Simulation summary

Formula, Space group, Case, Theory, Result, measured
Ta2Hf2CN3, P-6m2, "zirconium-on-hafnium substitution, 1 in 8", DFT (PBE), substitution energy -0.02 eV, -
W2C, Pbcn, -, DFT (PBEsol), lattice constant a 4.713 Å; lattice constant b 6.043 Å; lattice constant c 5.182 Å, "a = 4.719, b = 6.017, c = 5.181 Å (single crystal, single-crystal X-ray diffraction, on the paper's own axes)"